{"formula": "L12 Rh3V", "case": "+1.2% uniaxial strain parallel to [001]", "xc": "optB88-vdW", "electronic DOS in a window of about ±0.2 eV centered on the Fermi energy [states/eV per atom]": 0.648, "mean Fermi speed [10⁵ m/s]": 4.659, "strain energy [meV atom⁻¹]": 1.801, "uniaxial stress (tension positive) [GPa]": 3.600}
{"formula": "TiAl3-type Pd3V", "xc": "HSE06", "remark": "doubtful: the run may have ended in a false, metastable or unconverged electronic or spin state", "electronic DOS in a window of about ±0.2 eV centered on the Fermi energy [states/eV per atom]": 0.331, "spin polarization around the Fermi energy [%]": 14.85, "largest local spin magnetic moment μ_spin [μ_B]": 1.416}
{"formula": "HfMo2O", "sg": "Cmmm", "xc": "LAK", "electronic DOS in a window of about ±0.2 eV centered on the Fermi energy [states/eV per atom]": 0.617, "mean Fermi speed [10⁵ m/s]": 4.015}
{"formula": "PtSrBaBr", "sg": "P21/m, monoclinic", "xc": "optB88-vdW", "electronic DOS in a window of about ±0.2 eV centered on the Fermi energy [states/eV per atom]": 0.388}
{"formula": "FeRuZrSc", "sg": "F-43m, cubic", "xc": "PBEsol", "electronic DOS in a window of about ±0.2 eV centered on the Fermi energy [states/eV per atom]": 0.765, "mean Fermi speed [10⁵ m/s]": 3.946}
{"formula": "ZnVTi2", "sg": "P4/mmm, tetragonal", "xc": "AM05", "electronic DOS in a window of about ±0.2 eV centered on the Fermi energy [states/eV per atom]": 1.441, "mean Fermi speed [10⁵ m/s]": 2.417}
{"formula": "PbAuAs", "sg": "P3m1, trigonal", "xc": "PBEsol", "electronic DOS in a window of about ±0.2 eV centered on the Fermi energy [states/eV per atom]": 0.197, "Hill shear modulus [GPa]": 19.60, "VRH Young's modulus [GPa]": 53.69, "elastic tensor component C11 [GPa]": 122.3, "elastic tensor component C12 [GPa]": 88.30, "elastic tensor component C13 [GPa]": 44.85}
{"formula": "Ga2Au2S3Se", "sg": "P3m1, trigonal", "case": "under 3 GPa", "xc": "LDA", "electronic DOS in a window of about ±0.2 eV centered on the Fermi energy [states/eV per atom]": 0.319}
{"formula": "CdLa3", "sg": "Pm-3m, cubic", "xc": "mTASK", "remark": "doubtful", "electronic DOS in a window of about ±0.2 eV centered on the Fermi energy [states/eV per atom]": 0.874, "mean Fermi speed [10⁵ m/s]": 4.147}
{"formula": "GaMo2C MAX phase", "sg": "P63/mmc, hexagonal", "xc": "AM05", "electronic DOS in a window of about ±0.2 eV centered on the Fermi energy [states/eV per atom]": 0.545}
{"formula": "Pd5In", "sg": "P-62m", "xc": "optB88-vdW", "electronic DOS in a window of about ±0.2 eV centered on the Fermi energy [states/eV per atom]": 0.823}
{"formula": "Zr2As", "sg": "I4/mmm, tetragonal", "xc": "r2SCAN", "electronic DOS in a window of about ±0.2 eV centered on the Fermi energy [states/eV per atom]": 0.569}
{"formula": "InMn2SbO6", "sg": "R3, rhombohedral", "case": "keeping the Mg2InSbO6 lattice", "experiment": "unstrained InMn2SbO6 (alloy, R3): ordered moment = 3.2 μB (for Mn, 2 K, neutron powder diffraction)", "xc": "PBEsol", "electronic DOS in a window of about ±0.2 eV centered on the Fermi energy [states/eV per atom]": 0.261, "spin polarization around the Fermi energy [%]": 91.40, "largest local spin magnetic moment μ_spin [μ_B]": 4.131}
{"formula": "TiMo3N4", "sg": "P-3m1", "xc": "LDA (VWN)", "remark": "doubtful: the average over energy may be far from the value at the Fermi level itself, and can even change the other way", "electronic DOS in a window of about ±0.2 eV centered on the Fermi energy [states/eV per atom]": 0.433}
{"formula": "GaCu6Hf", "sg": "P4/mmm, tetragonal", "case": "keeping the HfRh6Ga lattice", "xc": "PBEsol", "electronic DOS in a window of about ±0.2 eV centered on the Fermi energy [states/eV per atom]": 0.619}
{"formula": "Al4Ga3Zn", "sg": "Imm2, orthorhombic", "xc": "PBEsol", "electronic DOS in a window of about ±0.2 eV centered on the Fermi energy [states/eV per atom]": 0.358}
{"formula": "PdNb2", "sg": "I4/mcm, tetragonal", "case": "(001) plane strained biaxially by -2.4%", "xc": "LDA (VWN)", "electronic DOS in a window of about ±0.2 eV centered on the Fermi energy [states/eV per atom]": 1.159}
{"formula": "Sn2In2AuSb", "sg": "R-3m, rhombohedral", "xc": "HSEsol", "remark": "doubtful", "electronic DOS in a window of about ±0.2 eV centered on the Fermi energy [states/eV per atom]": 0.365}
{"formula": "CoAg5", "sg": "Cmmm", "xc": "vdW-DF2", "remark": "not the ground state", "electronic DOS in a window of about ±0.2 eV centered on the Fermi energy [states/eV per atom]": 0.398, "spin polarization around the Fermi energy [%]": -29.06, "largest local spin magnetic moment μ_spin [μ_B]": 1.793}
{"formula": "InSb3P2As2", "sg": "Cm, monoclinic", "xc": "PBEsol+D3(BJ)", "electronic DOS in a window of about ±0.2 eV centered on the Fermi energy [states/eV per atom]": 0.295}
{"formula": "WV2", "sg": "I4/mmm, tetragonal", "case": "keeping the Ta2W lattice", "xc": "r2SCAN", "electronic DOS in a window of about ±0.2 eV centered on the Fermi energy [states/eV per atom]": 1.481, "mean Fermi speed [10⁵ m/s]": 3.007}
{"formula": "PbCuCs2F6", "sg": "Fm-3m, cubic", "case": "keeping the Cs2AgPbF6 lattice", "xc": "AM05+U+SOC", "electronic DOS in a window of about ±0.2 eV centered on the Fermi energy [states/eV per atom]": 0.369, "largest local spin magnetic moment μ_spin [μ_B]": 0.669, "maximum absolute site-resolved orbital moment m_orb [μ_B]": 0.117}
{"formula": "TiIrRhCu", "sg": "Pmmm", "xc": "r²SCAN+D3(BJ)", "electronic DOS in a window of about ±0.2 eV centered on the Fermi energy [states/eV per atom]": 0.831, "mean Fermi speed [10⁵ m/s]": 2.967, "direction-averaged Drude plasma frequency [eV]": 4.357, "direction-averaged ρλ [10⁻¹⁶ Ω m²]": 9.061}
{"formula": "Zn2Pt4YCa", "sg": "P-6m2, hexagonal", "xc": "BLYP", "electronic DOS in a window of about ±0.2 eV centered on the Fermi energy [states/eV per atom]": 0.394}